Simulation summary

We ran HSE on the (110) face of Ni₄Cu [I4/m, #87] (3.9 Å thick) and found that its calculated band-gap energy is 0.00 eV.

When the (010) face of TiWNi₂Si₂ [P2₁/m, #11] (7.2 Å thick) is calculated with HISS, the calculated band-gap energy is 0.00 eV.

We ran HSEsol on BaNiSb [P2₁3, #198] and found that its calculated band-gap energy is 0.00 eV.

When NdSeF [P4/nmm, #129] is calculated with PBEsol+SOC, the calculated band-gap energy is 0.23 eV.

When the (100) face of Ca₃Al₂Si₂ [Immm, #71] (10.2 Å thick) is calculated with HSE, the calculated band-gap energy is 0.00 eV.

We ran HSE on the (110) surface of Zn2SeTe [I-42d] (14.5 Å film) and found that its calculated band-gap energy is 2.52 eV. When bulk ZnSe0.5Te0.5 (alloy, F-43m) is measured, the band gap is 2.3 eV.

We ran optB88-vdW on the (001) face of LaPdSn₂ [Cmcm, #63] (6.9 Å thick) and found that its calculated band-gap energy is 0.00 eV.

We ran r²SCAN on the (101) face of VMoRu [P4/nmm, #129] (11.5 Å thick) and found that its calculated band-gap energy is 0.00 eV.

When the (110) surface of Nb2Mo2CN3 [P2/m] (10.2 Å film) is calculated with r²SCAN, the calculated band-gap energy is 0.00 eV.

We ran HSEsol on the (100) surface of Cs2NiH4 [I4/mmm] (9.1 Å film) and found that its calculated band-gap energy is 2.59 eV.

We ran r²SCAN+rVV10 on the (11-20) face of YNi₄ZnSn₂ [R-3m, #166] (8.4 Å thick) and found that its calculated band-gap energy is 0.00 eV.

We ran WC on the (001) face of PoSe₃ [Im-3m, #229] (11.7 Å thick) and found that its calculated band-gap energy is 0.00 eV.

When BaY3Ru [Pmma] is calculated with HISS, the calculated band-gap energy is 0.00 eV.

We ran WC on In₂BiTe [Cmcm, #63] and found that its calculated band-gap energy is 0.00 eV.

When the (11-20) face of RbLaSe₂ [R-3m, #166] (8.8 Å thick) is calculated with r²SCAN, the calculated band-gap energy is 2.62 eV.

When the (101) face of PdZrAs₂ [P4/nmm, #129] (14.2 Å thick) is calculated with r²SCAN+SOC, the calculated band-gap energy is 0.00 eV.

We ran HSE12s on the (010) face of InGaNAs [Cm, #8] (9.2 Å thick) and found that its calculated band-gap energy is 0.31 eV.

When the (100) face of GaAl₄PSb₄ [Imm2, #44] (4.3 Å thick) is calculated with HSE, the calculated band-gap energy is 2.16 eV.

When K₃Ag₃Sb₂ [R-3m, #166] is calculated with DD-RSH-CAM, the calculated band-gap energy is 2.01 eV.

When ScRu2As2 [Fmmm] is calculated with r²SCAN, the calculated band-gap energy is 0.00 eV.

When a (10-10) film of HfRhAs (thickness ≈ 11 Å, indices referred to the ordered cell) is calculated with TASK, the calculated band-gap energy is 0.00 eV.

When a (100) film of IrNi₄ (around 8 Å thick, {310} surface in the parent cubic setting, substitutional Cu on the outermost Ni sites) is calculated with HSE, the calculated band-gap energy is 0.00 eV.

We ran ωB97X on Tl₂TeCl₄IBr [I4, #79] and found that its calculated band-gap energy is 6.79 eV.

We ran HSE on SrZn₂Al₅ [Immm, #71] and found that its calculated band-gap energy is 0.00 eV.

We ran HSE on LaLuO₃ [R-3, #148] and found that its calculated band-gap energy is 5.45 eV. In the lab, LaLuO3 (Pnma) shows an optical gap of 5.6 eV (at an unstated temperature, on a single crystal).

When the (100) face of TaGa₂Al [I4/mmm, #139] (3.8 Å thick) is calculated with HSE, the calculated band-gap energy is 0.00 eV.

When the (110) face of Ti₅WCo₄ [P4/mmm, #123] (6.4 Å thick) is calculated with HSE, the calculated band-gap energy is 0.00 eV.

We ran HSE on PuZnPd [Imma, #74] and found that its calculated band-gap energy is 0.00 eV.

We ran vdW-DF2 on the (110) face of WRhPt [I4mm, #107] (5.8 Å thick) and found that its calculated band-gap energy is 0.00 eV.

When the (110) surface of HgTl [Pm-3m] (10.6 Å film) is calculated with r²SCAN+SOC, the calculated band-gap energy is 0.00 eV.

We ran HSEsol on Mn₂Ga₂Si [P-3m1, #164] and found that its calculated band-gap energy is 0.00 eV.

We ran GGA-PBEsol on Ta3NbC2N2 [P-6m2] and found that its calculated band-gap energy is 0.00 eV.